Calculated properties

formula, symmetry, system, functional, result, measured
GeSi2, P-3m1, -, DFT (PBEsol), lowest ω_opt(Γ) (< 0 if imaginary) 71.27 cm⁻¹, -
GaInO₃, R3̄, uniaxially strained by -1.6% along [11̄00], DFT (PBEsol), volume 11 Å3/atom, unstrained GaInO3 (P63/mmc): volume 11.42 Å³/atom (diffraction)